DFT results

[PET-MAD-S 1.6 (machine-learned potential)] BeZnSi₂P₄ in Fmm2, No. 42: volume = 17.8 Å³ per atom
[DFT-PBEsol] FeCoPtNi intermetallic in Pmmm, No. 47, (001) in-plane biaxial strain of +0.5%: volume = 12.0 Å³ per atom
[rVV10] C3H20N4O10 in Fmm2, at 3 GPa: volume = 7.4 Å³ per atom [observed: C3H20N4O10 (Fmm2) at ambient pressure: volume = 8.10 Å³/atom (diffraction)]
[PET-OMat-S (machine-learned potential)] NaTlZn2P2 in P-3m1: volume = 22.7 Å³ per atom
[DFT-PBEsol] B1 CdTe, -0.8% strain applied along the [001] axis: volume = 26.7 Å³ per atom [observed: unstrained CdTe (F-43m): volume = 34.01 Å³/atom (diffraction)]
[DFT (r2SCAN)] NbV₅ intermetallic in P3̄m1, No. 164, +1% strain applied along the [0001] axis: volume = 14.1 Å³ per atom
[DFT-PBEsol] ZrIrGa₅ intermetallic in P4/mmm, No. 123, (001) in-plane biaxial strain of +1%: volume = 17.0 Å³ per atom
[OFR2] SrCd6As2 in P4/mmm, at 3 GPa: volume = 21.6 Å³ per atom
[SG4] WNiRu intermetallic in Cmmm, No. 65: volume = 13.2 Å³ per atom
[r2SCAN+D3(BJ)] C₈H₄Cl₂O₂ in C2/c, No. 15: volume = 12.1 Å³ per atom
[MS-PBEl] Hf3Pt2NiAl3 in P-62m, +0.8% uniaxial strain along [0001]: volume = 16.7 Å³ per atom
[DFT (r2SCAN)] SnSiGeO6 in P1, +0.8% biaxial strain in the (010) plane: volume = 14.5 Å³ per atom
[DFT-PBEsol] barium calcium copper silicide BaCa₂Cu₂Si₂ in R3̄m, No. 166: volume = 25.7 Å³ per atom
[MACE-MPA-0+D3(BJ) (machine-learned potential)] ordered HgBe₂S₁.₅Se₁.₅ in P3m1, No. 156: volume = 19.0 Å³ per atom
[DFT-PBEsol] Ni₈Cd intermetallic in I4/mmm, No. 139: volume = 11.2 Å³ per atom
[HSE12] zirconium aluminum oxide Zr₃AlO in Cmcm, No. 63, (001) in-plane biaxial strain of +1%: volume = 17.2 Å³ per atom